First-principles data

We ran CCSD(T)//ωB97X-D3(BJ) on the gas-phase ion-pair formation e⁻ + HSCH2CH2SH → CH2SH⁺ + CH2SH⁻ + e⁻ (parent molecule: 1,2-ethanedithiol) (remark: not checked against measurements) and found that its 0 K thermochemical threshold energy is 10.26 eV.

We ran transition-state theory on optB88-vdW//r²SCAN+rVV10 on the reaction [C5H7O2]* + Mo(cht)(CO)3 → [C5H7O2]Mo(cht)(CO)2* + CO (Mo(cht)(CO)3 = tricarbonyl(cycloheptatriene)molybdenum) at a full inhibitor layer of acetylacetone (enol) (bound by Hacac → C5H7O2* + ½ H2; 3.3 per nm²) on clean molybdenum (110) surface (1.54 nm² cell, gas at 10 Pa) (remark: not checked against measurements; an unconfirmed saddle; with estimated vibrations) and found that its log10(net TOF / s⁻¹) at 150 °C, without competing reactions is -19.3, its log10(net TOF / s⁻¹) at 250 °C, without competing reactions is -16.5 and its log10(net TOF / s⁻¹) at 350 °C, without competing reactions is -14.5.

When C on Ge's site next to interstitial O in diamond-cubic Ge in Fd-3m (at the measured lattice, charge 0, atom: C with 4 Ge at 2.05 to 2.11 Å, part of the defect) is calculated with DFT (r2SCAN), the C Bader charge q (ground state) is -1.18 e.

When solid Al2(C5H12N2)(Me)4 (molecular crystal, space group P2/c, 2 formula units per primitive cell) is calculated with r²SCAN+rVV10//rev-vdW-DF2 (remark: the same calculation in rev-vdW-DF2 missed its lab check on differences between like compounds), the vibrationless sublimation energy Δ_subE at 0 K is 111.9 kJ mol⁻¹ and the sublimation enthalpy ΔH_sub at 298 K is 106.9 kJ mol⁻¹.

When atomic Cl adsorbate/Ni(111) system is calculated with detailed balance with unit sticking on RPBE//rev-vdW-DF2 (remark: the same calculation in rev-vdW-DF2 missed its lab check on binding energies), the log10(kd/s⁻¹) for desorption at 200 °C is -17.5, the log10(kd/s⁻¹) for desorption at 300 °C is -11.9 and the log10(kd/s⁻¹) for desorption at 400 °C is -8.0.

When a C atom (bonded to H, O and C) of gaseous benzaldehyde (isolated molecule) is calculated with r²SCAN+rVV10, the r(C-H) is 1.11 Å, the r(C-O) is 1.21 Å and the bond distance R(C–C) is 1.47 Å.

When the intermediate in the aqueous cleavage of the Si-C bond of Si(CH2SiH3)(OH)2-CH2SiH3 (a cluster model of SiC or SiCO) by OH⁻ (3 further explicit waters, etchant at 1 mol/L, associative path; at this point: adduct) is calculated with ωB97M-V/SMD//B3LYP-D4, the bond order (Wiberg) of the Si–C linkage to the departing fragment is 0.76, the IAO atomic charge at the Si centre is 1.65 e and the IAO atomic charge on the departing C atom is -1.08 e.

When the etch step (*Si)2(*SiH)Si(OH) + H2O(g) + H2O(g) → (*Si)2Si(OH)2 + *SiH2 + H2O(g) (H2O breaking the Si-Si dimer bond, with a second H2O as the proton's relay) on (2×1) Si(100) with H on every dimer atom, one each (1.18 nm² cell) is calculated with r²SCAN+rVV10 (remark: not checked against measurements), the pre-reaction coadsorption energy of both molecules, negative when bound is -0.91 eV, the energy change of reaction, separated reactants to products after desorption is -1.10 eV, the reaction energy from the separated reactants to the adsorbed products, before desorption is -1.37 eV and the desorption energy of the product molecule is 0.27 eV.

When the gas-phase ion-pair formation e⁻ + IrCp(C2H4)(CO) → IrCp(CO)⁻ + C2H4⁺ + e⁻ is calculated with B2GP-PLYP-D3(BJ)//ωB97X-D3(BJ) (remark: not checked against measurements), the 0 K thermochemical threshold energy is 11.35 eV.

When the aqueous conversion of [La(HO2)2(H2O)5]⁺ (distorted tricapped trigonal prismatic, singlet, ligand bound by 2 O and 2 OH, protonated at coordinated O ×2) to [La(HO2)2(H2O)6]⁺ (capped square antiprismatic, singlet, ligand bound by 2 O and 1 OH, protonated at O and coordinated O) (balanced by liquid water; ligand, in any protonation state: peroxide) is calculated with r²SCAN-D4/SMD//B3LYP-D4 with no outer waters (remark: not checked against measurements), the ΔG° at 25 °C is 15.7 kJ mol⁻¹.

When gaseous CuCp(NMe3) (name: (cyclopentadienyl)(trimethylamine)copper) is calculated with r²SCAN-D4//ωB97X-D3(BJ) (remark: not checked against measurements), the adiabatic ionization energy is 6.41 eV.

When IrSi (Pnma) is measured, the work function is 5.08 eV (photoemission in UHV). When an IrSi(101) slab in Pnma, No. 62 (outer planes as cut: Si/Si/Si/Si at depths of 0.0/0.5/1.5/2.1 Å, axes: 5.6 × 3.3 × 6.3 Å) is calculated with RPBE//rev-vdW-DF2 (remark: not checked against measurements; the surface reconstructs far from this termination), the work function Φ is 4.57 eV.

When the initial uptake of HfI4 after the inhibitor trimethoxy(propyl)silane (100 Pa; a full layer wherever it stays) on Cu(111) (clean) vs. a-SiO₂ (4.1 OH nm⁻²) (precursor at 10 Pa) is calculated with transition-state theory on r²SCAN+rVV10 (no better than guessing on published processes) (remark: this method missed its lab check on sticking probabilities; first steps on ideal surfaces, not a film's selectivity; one patch of a glass that a learned potential made; the reference surface relaxed to a lower form; the slab has a lower form; this approach missed its lab check on selectivity; uptake on Cu(111) may be too high), the base-10 logarithm of the uptake rate on Cu(111) relative to SiO₂ at 150 °C is 0.0, the base-10 logarithm of the uptake rate on Cu(111) relative to SiO₂ at 250 °C is 0.0 and the base-10 logarithm of the uptake rate on Cu(111) relative to SiO₂ at 350 °C is 0.0.

We ran harmonic transition-state theory on RPBE//rev-vdW-DF2 on the reaction Ru(Me-amd)2(CO)* → Ru(Me-amd)2* + CO* on Ru/Si-terminated CsCl-type RuSi(110) (Me-amd: N,N'-dimethylacetamidinate) and found that its log₁₀ of the forward rate constant kf (s⁻¹) at 200 °C is 0.1, its log₁₀ of the forward rate constant kf (s⁻¹) at 300 °C is 2.4, its log₁₀ of the forward rate constant kf (s⁻¹) at 400 °C is 4.1 and its log10 of the reverse rate coefficient in s⁻¹ per surface site at 300 °C, for unit coverages of the reacting species is -1.8.

We ran DFT (PBEsol) on polar o-HfO₂ with 9.38% of the cations replaced by Ti (stress-free, one quasi-random Hf29Ti3O64 cell, lowest unconstrained path found for polarization reversal in 32 formula units) (remark: not checked against measurements; the saddle is unconfirmed) and found that its energy barrier for polarization reversal is 54.3 meV per formula unit.

When the first transition state in the aqueous cleavage of the Si-Si bond of SiH(SiH3)2-SiH3 (a cluster model of silicon) by HF2⁻ with NH4⁺ (3 further explicit waters, etchant at 1 mol/L, its parts already together, associative path; at this point: Si-F forms) is calculated with B3LYP-D4/C-PCM, the interatomic distance r(Si-Si) for the bond to the departing group is 2.414 Å, the magnitude of the imaginary vibrational frequency is 92 cm^-1, the d(Si–F) of the forming bond is 2.132 Å and the angle of the bond being formed to the leaving-group bond is 177 degrees.

When an O vacancy near the interface of amorphous Al2O3 on amorphous In3GaZn2O8 (0.6 Å into the amorphous In3GaZn2O8 from interface 2, total charge 0, reaction: the O vacancy + H2 → 2 H on its cations) is calculated with r²SCAN + transition-state theory with a kT/h prefactor (remark: one path at one site in one model; more than one step, with one saddle converged; a lower spin state wasn't relaxed; not checked against measurements), the log₁₀ of the forward reaction rate (s⁻¹) including zero-point energy at 125 °C is 8.0 and the log₁₀ of the forward reaction rate (s⁻¹) including zero-point energy at 400 °C is 10.2.

When C₂H₆/θ-CuAl₂(001) (Al-terminated) is calculated with detailed balance with unit sticking on r²SCAN+rVV10//rev-vdW-DF2 (remark: the same calculation in rev-vdW-DF2 missed its lab check on binding energies), the log10(kd/s⁻¹) for desorption at 200 °C is 11.8, the log10(kd/s⁻¹) for desorption at 300 °C is 12.0 and the log10(kd/s⁻¹) for desorption at 400 °C is 12.1.

When AlMe2(OiPr) adsorbed on amorphous SiO2 with 4.1 OH per nm² (coverage 0.69 per nm², intact) is calculated with HSE06-D3//r²SCAN+rVV10 (remark: the same calculation in r2SCAN+rVV10 missed its lab check; one small patch, and a learned potential made the glass; counts from the monomer, though the vapour can be largely dimers; the surface is metastable, as it has a lower form; at best metastable, as a reacted form is lower in r2SCAN+rVV10), the adsorbate binding energy Eb (more negative = stronger binding) is -1.88 eV.

We ran r²SCAN+rVV10 on CF₂ on GaN(0001) with 75% of top Ga sites capped by OH and 25% by H₂O (coverage 0.95 per nm², reacted: CHF2 (with H from the surface, on O)) (remark: not checked against measurements; the slab has an unscreened polarization field; the surface is metastable, as it has a lower form; other products may be lower) and found that its reactive adsorption energy relative to the gas-phase molecule (negative = exothermic) is -3.05 eV.

When the reaction Ta(CH₃)* → Ta* + CH₃* on Al-terminated Al₃Ta(110) is calculated with rev-vdW-DF2, the length of the breaking Ta-C bond in the transition state is 3.64 Å, the modulus of the imaginary harmonic frequency of the transition structure on a rigid slab is 95 cm^-1, the Bader charge on the adsorbate in the transition state (net) is -1.32 e and the ZPE correction to the forward barrier is 0.00 eV.

We ran PBE0-D3(BJ)//ωB97X-D3(BJ) on the gas-phase dissociative ionization e⁻ + NbO(OH) → Nb(OH)⁺ + O + 2 e⁻ (remark: not checked against measurements) and found that its 0 K thermochemical threshold energy is 13.85 eV.

When an O atom (bonded to 1 In and 2 Zn; 2.61 Å from the defect) at an O vacancy holding two H (charge 0; as two H on metals; the missing O was bonded to 2 In and 2 Zn; nearest metals Zn at 2.1 Å, Zn at 2.2 Å, In at 2.2 Å, In at 2.5 Å and Zn at 3.5 Å) in amorphous mixed oxide of indium, gallium and zinc in the atomic proportions 1:1:2 is calculated with DFT (r2SCAN) (remark: not checked against measurements; a learned potential made the glass; with the core hole its sign may differ), the O 1s binding energy shift in the initial-state approximation, relative to the O mean in the pristine film is -0.39 eV and the initial-state ΔBE(O 1s) vs. the same atom without the defect is -0.18 eV.

We ran DD-PBE0 on r²SCAN+rVV10 geometries on rutile TiO₂ ((101) film strained 50% of the way to the lattice of RuO2, space group P21/c) (remark: not checked against measurements) and found that its calculated band gap is 3.02 eV.

When a surface Rh atom (bonded to 9 Rh, and to N of the adsorbate; 0.2 Å above the adsorbate-free surface's top heavy atom) beside intact adsorbed N2 on adsorbate-free Rh(111) (coverage 1.01 per nm²) is calculated with RPBE ΔSCF on r²SCAN+rVV10 geometries, the Rh 3d5/2 BE (vs. EF, one-point calibration to experiment) is 307.37 eV and the Rh 3d5/2 binding energy shift relative to the substrate peak is 0.15 eV.

We ran hybrid DFT (HSE06) on an O atom (bonded to 1 H at 0.99 Å and 2 In at 2.03 to 2.08 Å; bonded to the added H; 1.2 Å into the amorphous InGaZnO4 from the interface) at an O vacancy with added H (charge +3; 1.8 Å into the amorphous InGaZnO4 from the interface) in a stack of amorphous SiO₂ film on amorphous InGaZnO₄ (remark: one small model of the interface; includes a wider rearrangement of the stack; atoms move off their sites; the passivant doesn't stay bonded at the defect) and found that its ground-state IAO charge of O is -0.77 e.

We ran harmonic transition-state theory on optB88-vdW//rev-vdW-DF2 on the Si-terminated CoSi₂(111) surface reaction Cp → cyclo[CCHCHCHCH] + H (all species adsorbed) (remark: the same calculation in rev-vdW-DF2 missed its lab check on barriers) and found that its log₁₀ of the forward rate constant kf (s⁻¹) at 200 °C is 6.3, its log₁₀ of the forward rate constant kf (s⁻¹) at 300 °C is 7.7, its log₁₀ of the forward rate constant kf (s⁻¹) at 400 °C is 8.6 and its log10 of the reverse rate coefficient in s⁻¹ per surface site at 300 °C, for unit coverages of the reacting species is 5.3.

When a Ni-for-Y substitution (Ni_Y) in bixbyite Y₂O₃ (in its lowest form at each charge) is calculated with DD-r²SCAN (remark: the supercell may bias an open shell's anisotropy; not checked against measurements), the lower bound over defect orientations of the formation energy change per unit tensile biaxial strain in the (001) plane, defect charge 0 is 85 meV/%, the maximum dE_f/dε over defect orientations for biaxial tensile strain in the (001) plane, charge state 0 is 157 meV/%, the lowest slope of formation energy vs. tensile strain among defect orientations, uniaxial stress along [110], charge 0 is 13 meV/% and the maximum ∂E_form/∂ε over orientations, uniaxial tension along [110] with lateral relaxation, charge state 0 is 114 meV/%.

We ran ωB97M-V//ωB97X-D3(BJ) on gaseous GeH2Ph (name: dihydrido(phenyl)germanium) and found that its E(cation//cation) − E(cation//neutral) is -0.79 eV and its E(anion//anion) − E(anion//neutral) is -0.57 eV.

We ran scalar-relativistic PBE0 on an isolated pair of neutral Cr and Ga atoms (lowest electronic state found, relative to the separate atoms) (remark: not checked against measurements) and found that its two-body interaction energy at 2 Å separation is 0.667 eV, its two-body interaction energy at 2.2 Å separation is -0.307 eV and its two-body interaction energy at 2.4 Å separation is -0.849 eV.

We ran ωB97M-V//ωB97X-D3(BJ) on the breakup of the free MoO₂(NH₂)₂⁻ ion into separated MoO₂(NH₂) and NH₂⁻ fragments (remark: not checked against measurements) and found that its 0 K dissociation energy is 4.23 eV.

When an O atom (bonded to C and Hf) of intact adsorbed Hf(OMe)4 on adsorbate-free Ru(0001) (coverage 0.99 per nm²) is calculated with PBEsol ΔSCF on r²SCAN+rVV10 geometries (remark: not checked against measurements; the hole is probably overscreened in this small cell), the core-level O 1s binding-energy shift (relative to O bonded to C and Hf in gaseous Hf(OMe)4, after adding the adsorbate-free surface's work function) is -0.43 eV.